DFT results

Q: What does DFT (PBE) give for Nb2MoVSe8 [Pm] (remark: doubtful)?
A: The density of states within about 0.4 eV of the Fermi level is 0.718 states/eV per atom.

In the lab, Rh (Fm-3m) shows a volume of 13.75 Å³/atom (diffraction).
Task: estimate the DFT (PBEsol) result for face-centered cubic Rh.
Answer: volume 13.6 Å³ per atom

Task: estimate the DFT (PBEsol) result for GaInN$_5$Sc$_3$ [No. 107] (uniaxial [001] strain of +0.5%).
Answer: lattice constant a 3.158 Å, lattice constant c 22.45 Å, density 5.776 g/cm³, mean distance to the nearest neighbour 2.171 Å, shortest distance from Sc to its first shell of neighbours 2.132 Å and longest distance from Sc to its first shell of neighbours 2.353 Å

Task: estimate the MACE-MPA-0 (machine-learned potential) result for Au$_9$InSbSn [No. 99].
Answer: energy of formation -0.03 eV per atom

Q: What does DFT (PBE) give for Br$_{12}$PtRb$_4$Zr [No. 164]?
A: The volume is 37.6 Å³ per atom.

Q: What does DFT (PBEsol) give for Ge$_2$NbTi [No. 38] ((100) biaxial strain, ε$_∥$ = +1.5%, ε$_⊥$ = 0)?
A: The mean distance to the nearest neighbour is 2.724 Å, the shortest distance from Ti to its first shell of neighbours is 2.715 Å and the longest distance from Ti to its first shell of neighbours is 3.106 Å.

Q: What does PBE+U give for Li$_3$NiO$_8$V$_3$ [No. 5]?
A: The lattice constant a is 10.16 Å, the lattice constant b is 5.957 Å, the lattice constant c is 5.923 Å and the β of the conventional cell is 124.2 °.

Experimentally, CuBiSe2 (phase not stated) has a formation enthalpy of -105.9 kJ/mol, or -0.2744 eV/atom (298 K, EMF).
Q: What does SevenNet-0 (machine-learned potential) give for CuBiSe2 [R-3m]?
A: The energy of formation is -0.20 eV per atom.

Task: estimate the DFT (r2SCAN) result for Co$_2$Si$_2$TiV [No. 31] (biaxial ε$_∥$ = -0.75%, (001) plane).
Answer: density of states within about 0.4 eV of the Fermi level 0.698 states/eV per atom, energy relative to the unstrained cell 1.582 meV/atom and mean in-plane stress, positive in tension -2.832 GPa

Q: What does DFT (PBEsol) give for Zn2SnGeO6 [R3] (-0.75% biaxial strain in the (10-10) plane) (remark: doubtful)?
A: The hole mass (harmonic mean over directions) is 2.729 m_e.

Q: What does DFT (PBEsol) give for Pb$_2$W [No. 180]?
A: The density of states within about 0.2 eV of the Fermi level is 0.627 states/eV per atom.

Experimentally, AlRu (Pm-3m) has a volume of 13.39 Å³/atom (diffraction).
Q: What does DFT (PBE) give for CsCl-type AlRu?
A: The volume is 13.5 Å³ per atom.

Q: What does DFT (LDA) give for Ga$_2$NP [No. 187] (remark: doubtful: it relaxed to a cell whose proportions differ from the given one's by over 8%)?
A: The energy of formation is 0.37 eV per atom.

Task: estimate the PET-OMat-S (machine-learned potential) result for Hf2SnSiO8 [I-4m2].
Answer: lowest optical phonon at the zone centre (negative if imaginary) 22.25 cm⁻¹

Q: What does DFT (r2SCAN) give for Ga2AlPAs2 [P3m1] (-1.5% biaxial strain in the (11-20) plane)?
A: The hole mass (harmonic mean over directions) is 0.195 m_e, the energy relative to the unstrained cell is 5.403 meV/atom and the mean in-plane stress, positive in tension is -2.664 GPa.

In experiments on AuGeLi2 (F-43m), the volume is 14.68 Å³/atom (diffraction).
Task: estimate the LAK result for AuGeLi$_2$ [No. 216].
Answer: volume 15.2 Å³ per atom

Q: What does PET-OMat-S (machine-learned potential) give for Ge$_2$NiPt [No. 31] (uniaxial [010] strain of -1%)?
A: The volume is 15.5 Å³ per atom.

Q: What does DFT (PBEsol) give for ScHf2Nb [Pmm2]?
A: The lattice constant a is 3.079 Å, the lattice constant b is 4.928 Å, the lattice constant c is 5.480 Å, the density is 9.882 g/cm³, the mean distance to the nearest neighbour is 3.010 Å and the shortest distance from Nb to its first shell of neighbours is 2.976 Å.

Task: estimate the rev-vdW-DF2 result for BaCFeO$_2$ [No. 123].
Answer: density of states within about 0.2 eV of the Fermi level 0.368 states/eV per atom, spin polarisation near the Fermi level -6.51 % and largest spin moment on one atom 2.094 μB

Task: estimate the DFT (PBEsol) result for AlGa$_2$InO$_6$ [No. 146] (uniaxial [1-100] strain of +0.5%).
Answer: volume 10.2 Å³ per atom

Q: What does DFT (PBEsol) give for Ga$_2$Pd$_2$Sm [No. 139]?
A: The density of states within about 0.2 eV of the Fermi level is 2.336 states/eV per atom, the spin polarisation near the Fermi level is 73.11 % and the largest spin moment on one atom is 5.612 μB.

Q: What does DFT (r2SCAN) give for AgCo$_3$ [No. 47] (remark: doubtful: it includes the strain energy of another functional's geometry)?
A: The energy of formation is 0.28 eV per atom.

Q: What does DFT (LDA) give for AsGa$_2$In$_2$P$_3$ [No. 25] (uniaxial [100] strain of -1%)?
A: The hole mass (harmonic mean over directions) is 0.107 m_e, the energy relative to the unstrained cell is 0.784 meV/atom and the uniaxial stress, positive in tension is -1.107 GPa.

Experimentally, unstrained INa (Fm-3m) has a band gap of 5.89 eV.
Task: estimate the GW (G₀W₀@LDA) result for INa [No. 225] (uniaxial [111] strain of -4.5%).
Answer: computed band gap 5.45 eV